Computed values

[r²SCAN] Ba4Sc3O10 (I4/mmm) (remark: has imaginary modes; without LO-TO splitting): ω_max(Γ) = 514 1/cm
[r2SCAN+U] FeOsO₄ (I4₁md) (remark: without LO-TO splitting): ω_max(Γ) = 763 1/cm
[r2SCAN+U] szomolnokite (FeSO4·H2O) (C2/c) (remark: without LO-TO splitting): ω_max(Γ) = 3430 1/cm [measured: highest zone-centre phonon = 3368 cm⁻¹ (powder, 295 K, Raman)]
[r²SCAN] Sr₃GaN₃ (P6₃/m) (remark: without LO-TO splitting): ω_max(Γ) = 593 1/cm
[r²SCAN] Eu(BH4)2 (Pbcn) (remark: without LO-TO splitting): ω_max(Γ) = 2460 1/cm
[r²SCAN] Ca₃Al₂O₆ (I4/mmm) (remark: without LO-TO splitting): ω_max(Γ) = 779 1/cm
[r²SCAN] AuGeS (Pmn2₁) (remark: without LO-TO splitting): ω_max(Γ) = 305 1/cm
[r²SCAN] CaAg2O4 (I41/a) (remark: without LO-TO splitting): ω_max(Γ) = 609 1/cm
[r²SCAN] Ba₃In₂MoO₉ (Immm) (remark: without LO-TO splitting): ω_max(Γ) = 800 1/cm
[r2SCAN+rVV10] CrP₂S₇ (C2) (remark: without LO-TO splitting): ω_max(Γ) = 572 1/cm
[r2SCAN+rVV10] V₃WSe₈ (Cm) (remark: without LO-TO splitting): ω_max(Γ) = 353 1/cm
[r²SCAN] FeGeOS (Pca2₁) (remark: without LO-TO splitting): ω_max(Γ) = 593 1/cm
[r²SCAN] AgPd₂F₅ (C2/m) (remark: without LO-TO splitting): ω_max(Γ) = 518 1/cm
[r²SCAN] YAgCr₂O₈ (I4̄) (remark: without LO-TO splitting): ω_max(Γ) = 907 1/cm
[r²SCAN] Heusler ScNi₂Al (remark: without LO-TO splitting): ω_max(Γ) = 316 1/cm
[r²SCAN] ZnSe (R3m) (remark: without LO-TO splitting): ω_max(Γ) = 241 1/cm [measured: ZnSe (zinc blende, F-43m): highest zone-centre phonon = 205 cm⁻¹ (powder, 300 K, Raman scattering)]
[r²SCAN] In₂HfTeO₈ (Cmmm) (remark: without LO-TO splitting): ω_max(Γ) = 772 1/cm
[r²SCAN] Sn(SeO₃)₂ (P2₁/c) (remark: without LO-TO splitting): ω_max(Γ) = 888 1/cm
[r²SCAN] Y₂ScSbO₇ (Imma) (remark: without LO-TO splitting): ω_max(Γ) = 812 1/cm
[r2SCAN+rVV10] FeSb₂Se₄ (C2/m) (remark: without LO-TO splitting): ω_max(Γ) = 236 1/cm
[r²SCAN] TiV3N4 (Pm-3m) (remark: has imaginary modes; without LO-TO splitting): ω_max(Γ) = 570 1/cm
[r2SCAN+rVV10] BiAlSe2 (R-3m) (remark: has imaginary modes; without LO-TO splitting): ω_max(Γ) = 366 1/cm
[r²SCAN] Sc₂InIrO₈ (Cmmm) (remark: without LO-TO splitting): ω_max(Γ) = 782 1/cm
[r²SCAN] CaGeWO₆ (P3̄1c) (remark: without LO-TO splitting): ω_max(Γ) = 808 1/cm